[hybrid DFT (HSE06)] PtSe in P4₂/mmc, tetragonal: theoretical band gap Eg = 0.9 eV
[hybrid DFT (HSE06)] BaLaAgBr6 in P-6: theoretical band gap Eg = 4.4 eV
[G0W0 with spin-orbit coupling] Y₂(CO₃)₂(SO₄) in P2₁2₁2, orthorhombic: theoretical band gap Eg = 8.9 eV
[hybrid DFT (HSE06)] Sr₃Be₂P₂F₄ in I4/mmm, tetragonal: theoretical band gap Eg = 2.1 eV
[r²SCAN+rVV10] Cs2PtI6 in Fm-3m: theoretical band gap Eg = 0.6 eV; vs experimental value: optical gap = 1.3 eV (powder, UV-vis-NIR with integrating sphere)
[r²SCAN+rVV10] NaLiF2 in P3m1: theoretical band gap Eg = 7.1 eV
[r²SCAN+rVV10] BiPO4 in I41/a: theoretical band gap Eg = 4.3 eV; vs experimental value: BiPO4 (phase not stated): band gap = 3.7 eV
[hybrid DFT (HSE06)] YZrF₇ in P2₁/m, monoclinic: theoretical band gap Eg = 8.3 eV
[DFT (r2SCAN)] elpasolite Rb₂KGaF₆ in Fm3̄m, cubic: theoretical band gap Eg = 7.1 eV
[DD-r²SCANH with spin-orbit coupling] BaMgAsH in P3m1, trigonal: theoretical band gap Eg = 2.9 eV
[hybrid DFT (HSE06)] Pb₅Te₃I₄ in P1̄, triclinic: theoretical band gap Eg = 1.6 eV
[DFT (r2SCAN)] Y₂CoRhB₄ in Pmc2₁, orthorhombic: theoretical band gap Eg = 0.0 eV
[HSE06+D3] bismuth telluroiodide in P3m1, trigonal: theoretical band gap Eg = 1.6 eV; vs experimental value: optical gap = 0.46 eV (E parallel to c, possibly direct transition)
[hybrid DFT (HSE06)] LaBiO2Te in I4mm: theoretical band gap Eg = 1.5 eV
[hybrid DFT (HSE06)] Mn₂ZnAs₂ in P2/m, monoclinic: theoretical band gap Eg = 0.7 eV
[GW (G₀W₀@r²SCAN)] K₂SbAsSe₄ in C2, monoclinic, start: r²SCAN: theoretical band gap Eg = 2.3 eV
[r²SCAN+rVV10] LiSb₂As in P4/mmm, tetragonal: theoretical band gap Eg = 0.0 eV
[r²SCAN+rVV10] LiAu₂I₃ in C222₁, orthorhombic: theoretical band gap Eg = 1.7 eV
[hybrid DFT (HSE06)] Sr₃Ga₂As₄ in C2/c, monoclinic: theoretical band gap Eg = 1.4 eV
[DFT (r2SCAN)] Zr₅SnSb₃ in P6₃/mcm, hexagonal: theoretical band gap Eg = 0.0 eV
[DD-RSH-CAM with spin-orbit coupling] thallium(I) fluoride-I: theoretical band gap Eg = 4.6 eV
[hybrid DFT (HSE06)] LuInF₆ in R3̄, rhombohedral: theoretical band gap Eg = 8.0 eV
[DFT (r2SCAN)] ReRh in P6̄m2, hexagonal: theoretical band gap Eg = 0.0 eV
[hybrid DFT (HSE06)] BiTaOF₆ in Cmme, orthorhombic: theoretical band gap Eg = 4.8 eV
[DFT (r2SCAN)] KCu2Se2 in I4/mmm: theoretical band gap Eg = 0.0 eV
[DFT (PBEsol)] CaPd₆Pb in Fm3̄m, cubic: theoretical band gap Eg = 0.0 eV
[DFT (PBEsol)] Lu2Rh2Pb in Cmmm: theoretical band gap Eg = 0.0 eV
[DFT (r2SCAN)] HfTiZnB2 in Amm2: theoretical band gap Eg = 0.0 eV
[GW (G₀W₀@r²SCAN)] barium holmium tantalate in I4/m, tetragonal (remark: 4f levels left out): theoretical band gap Eg = 5.6 eV
[DFT (r2SCAN)] LuIr₃B₂ in P6/mmm, hexagonal: theoretical band gap Eg = 0.0 eV
[G0W0 with spin-orbit coupling] KMgSb in P4/nmm, tetragonal: theoretical band gap Eg = 2.3 eV
[r²SCAN+rVV10] Y₂Rh₃Ga in R3̄m, rhombohedral: theoretical band gap Eg = 0.0 eV